Computed values

We ran DFT-LDA on Ni5Sn (Cmmm) and found that its DOS within ~0.2 eV of E_F is 1.431 states/eV per atom and its highest spin magnetic moment among all atomic sites is 0.000 μ_B.

In experiments on ScVO4 (I41/amd), the optical gap is 3.49 eV (77 K, lowest band of the luminescence excitation spectrum). When zircon scandium orthovanadate is calculated with HISS, the computed E_g (direct) is 5.059 eV.

Measurements on BaZr0.5Sn0.5O3 (alloy, Pm-3m) at ambient pressure find a band gap of 4.2 eV (UV-vis diffuse reflectance at room temperature). When Ba2ZrSnO6 (Fm-3m) (pressure: 4 GPa) is calculated with optB88-vdW, the computed E_g (direct) is 4.229 eV.

When titanium(IV) oxide-II (+3.6% shear deformation between [001] and [100]) is calculated with mBEEF, the elastic strain energy is 5.884 meV atom⁻¹ and the stress in shear is 5.016 GPa.

We ran rVV10 on Sb4Se3 (R-3m) (at 1 GPa) and found that its change in cell volume is -2.423 %.

We ran AM05 on LiSr2AgP2 (P-6m2) and found that its formation energy per atom is -0.85 eV atom⁻¹.

We ran PET-OMAD-S (machine-learned potential) on YGaH6 (R-3m) (-1% biaxial strain in the (0001) plane) and found that its lowest zone-center optical phonon frequency (negative if imaginary) is 62.34 cm^-1.

We ran PET-OMAD-S (machine-learned potential) on KNaYScTe4 (P2/m) and found that its average volume per atom is 31.4 A^3/atom.